Computed values

W3Ag [P2/m] / r²SCAN (remark: doubtful: it includes the strain energy of another functional's geometry) / E_f 0.52 eV atom⁻¹
Mg4Ta2Se9 [P-3c1] / SevenNet-0 (machine-learned potential) / second-order elastic constant C44 10.49 GPa / ν (Hill average) 0.370 / aggregate compressional wave velocity V_P 3.568 km s⁻¹ / transverse elastic wave velocity in the polycrystal 1.620 km s⁻¹ / Debye temperature derived from elastic moduli 189.8 K
K2MnP2O7 [P-421m, #113] / PBE+U / E_f -2.66 eV atom⁻¹
InBNP [P3m1, #156] / rev-vdW-DF2 / E_f -0.05 eV atom⁻¹
AuGaSbCl [R3m, #160], at 1.5 GPa / GGA-PBE / V/N 24.6 A^3/atom
IrNbS4, ultrathin sheet / HSE / theoretical E_g 1.04 eV
cubic germanium telluride [Fm-3m, #225] / r²SCAN / V/N 26.5 A^3/atom [measured: volume = 27.16 Å³/atom (diffraction)]
HfSnO4 [Cm, #8] / PW91 / theoretical smallest valence-to-conduction band gap at the same k-point 2.965 eV